First-principles data

With DFT-HSE06, we obtain for ScPb2NbO6 (space group Pmm2) (-3% biaxial strain in the (010) plane) a calculated band gap of 3.33 eV. In the lab, unstrained ScPb2NbO6 (alloy, Pm-3m) shows a band gap of 3.2 eV (optical absorption edge).